First-principles data

Ti4AuC2As in P-6m2; PET-OMat-S (machine-learned potential); shear modulus (Hill average): 69.05 GPa; Young's modulus (Hill average): 180.7 GPa; elastic constant C11: 236.9 GPa; elastic constant C12: 102.7 GPa; elastic constant C13: 118.9 GPa; elastic constant C33: 268.0 GPa
BaRhTeO6(11-20) in P312, slab thickness = 7.8 Å; DFT-PBEsol; net magnetic moment: 0.11 μB/atom
CoSe2 in Fd-3m, (001) surface, 9.6 Å film; DFT (LDA); calculated band gap: 0.00 eV; vs experimental value: bulk CoSe2 (Pa-3): band gap 0 eV (a metal, no gap)
Sc4IrNi2Cu in R-3m; DFT-r2SCAN; density of states within about 0.4 eV of the Fermi level: 0.564 states/eV per atom
Tl2Pt2O7 in Fd-3m, Pb substituting for Tl, 1 in 8; DFT-HSE06; calculated widest gap near the Fermi level: 1.285 eV; calculated gap between filled and empty levels: 0.000 eV
K3Ni2F7 in I4/mmm, Se substituting for F (site 3 of 3), 1 in 14; DFT (LDA) (remark: not the ground state); net spin moment of the cell: 7 μB; largest spin moment on one atom: 1.588 μB
nickel gallium arsenide Ni7GaAs2 in I4/mmm, (100) surface plane, slab thickness = 7.2 Å; DFT (LDA) (remark: doubtful: the cells may differ in a second way, such as a distortion that only some of them made, so their differences needn't come from the stated change); work function: 4.77 eV
intermetallic ZrTiZnGa in I-4m2; r²SCAN+D3(BJ)-ATM; volume: 16.7 Å³/atom